DFT results

Q: What does mBJ give for Ga3InN4 (space group P3m1, #156) (+1% (0001) biaxial strain, out-of-plane dimension fixed)?
A: The calculated band gap is 1.62 eV.
In experiments on Ga3InN4 (alloy, P63mc), the band gap is 2.55 eV (film, 105 nm, 295 K, optical transmission).

Q: What does PBEsol+D3 give for Bi2OTe2 (space group P4/nmm, #129) (same cell size and shape as Bi2OSe2)?
A: The calculated band gap is 0.33 eV.

Q: What does rSCAN give for cubic calcium tin oxide?
A: The calculated band gap is 2.59 eV.
Experimentally, CaSnO3 (Pnma) has a band gap of 4.4 eV (powder, diffuse reflectance).

Q: What does HSE06@PBE give for MgCdSnGeO6 (space group R3) (+2% uniaxial strain along [1-100], other dimensions held)?
A: The calculated band gap is 2.99 eV.